Simulation summary

Within PBE0@PBE, trigonal AlInP2 in P3m1 is found to have a theoretical band gap E_g of 2.86 eV. In the lab, Al0.5In0.5P (alloy, F-43m) shows a smallest direct gap of 2.69 eV (film, 5 K).
Within PBE+rVV10L, Sc2InAl3N6 in Amm2 (-2% biaxial strain in the (001) plane) is found to have a theoretical lowest direct band-gap energy E_dir of 0.903 eV.
Within HSE06, a 2D slab of GeSb2S4 (remark: doubtful: the step to a band edge, which was taken from another method's bands, may not hold here) is found to have an IP of 5.34 eV.
Within PBE, rhombohedral NbTaAg2O6 in R3 (+2% equibiaxial strain in (11-20), other strain components zero) is found to have an average distance from each atom to its closest neighbor of 2.026 Å, a smallest first-neighbour distance of oxygen of 1.898 Å and a distance from O to its farthest first-shell neighbor of 2.215 Å.
Within PW91, trigonal TiO2 (titanium(IV) oxide) in P3_221 (+1.6% equibiaxial strain in (0001), other strain components zero) is found to have a theoretical lowest direct band-gap energy E_dir of 3.276 eV. Measurements on unstrained TiO2 (anatase, I41/amd) find a smallest direct gap of 3.5 eV.
Within WC, Hf2CTa in Imm2 is found to have a formation energy from the elements of -0.15 eV atom⁻¹.
Within PBEsol, tetragonal Ta2Zr in I4/mmm (under uniaxial strain of -1.5% in the [001] direction) is found to have a theoretical band gap E_g of 0.00 eV.
trigonal VTaN2 in P3m1 (under uniaxial strain of -3% in the [0001] direction, other dimensions fixed) was studied in PBEsol, where its theoretical band gap E_g equals 0.00 eV.
A sheet of PbS was studied in LDA, where its conduction band minimum below the vacuum level equals 3.05 eV.
Within MACE-MPA-0+D3(BJ) (machine-learned potential), cubic GaIn3P4 in P-43m (under uniaxial strain of -3% in the [110] direction, other dimensions fixed) (remark: without LO-TO splitting) is found to have a highest phonon wavenumber at q = 0 (without LO–TO splitting) of 340 1/cm.
Within HSEsol, trigonal Bi2Ag3SbS6 in P-3m1 (pressure: 3 GPa) is found to have a theoretical band gap E_g of 0.62 eV.
orthorhombic CaSSe4 in Pmn2_1 was studied in rev-vdW-DF2 (remark: doubtful), where its harmonic average of the effective mass of holes over crystal directions equals 0.416 m₀.
Within revPBE, tetragonal GaScAs2O8 in P-4 (remark: without LO-TO splitting) is found to have a highest phonon wavenumber at q = 0 (without LO–TO splitting) of 905 1/cm.
V7NiO12F4 in Cm was studied in r²SCAN, where its magnetic moment per atom equals 0.46 μB/atom.
Within PBE, Hf2MoN3 in Immm is found to have a unit-cell parameter a of 3.150 Å, a lattice parameter b of 4.478 Å, a c-axis lattice parameter of 9.536 Å, a D_calc of 12.22 g cm⁻³ and an average distance from each atom to its closest neighbor of 2.215 Å.
orthorhombic AlIn2As2Sb in Imm2 (under uniaxial strain of -2% in the [001] direction) was studied in LDA, where its E_strained − E_unstrained equals 1.715 meV per atom and its uniaxial tensile stress (negative in compression) equals -0.964 GPa.
Within MACE-MPA-0 (machine-learned potential), InGa2As2Sb in P3m1 (+1% biaxial strain in the (10-10) plane) is found to have an E_strained − E_unstrained of 1.596 meV per atom and a mean in-plane stress σ_∥ (positive = tensile) of 0.912 GPa.
Within SevenNet-0 (machine-learned potential), monoclinic HfZnMgSe4 in C2/m is found to have a minimum optical phonon frequency ω_min at the Γ point (imaginary modes negative) of -84.45 1/cm.
In4AlN3As2 in R3m was studied in revPBE, where its average volume per atom equals 20.3 Å3/atom.
Within PET-MAD-S 1.6 (machine-learned potential), cubic SnTiSrBaO6 in F-43m (-1.5% (001) biaxial strain) is found to have an average volume per atom of 12.8 Å3/atom.
tetragonal Sr2AsH in P4/mmm was studied in PET-MAD-S 1.6 (machine-learned potential) (remark: without LO-TO splitting), where its highest phonon wavenumber at q = 0 (without LO–TO splitting) equals 822 1/cm.
Within PBE+D3(BJ), HgZnSTe in P3m1 is found to have a formation energy from the elements of -0.26 eV atom⁻¹.
Within SevenNet-0 (machine-learned potential), TiTaC2 in R3m is found to have a formation energy from the elements of -0.22 eV atom⁻¹.
trigonal WMoSb2 in P-3m1 (with the lattice vectors of CrWSb2) was studied in PBE, where its theoretical band gap E_g equals 0.00 eV.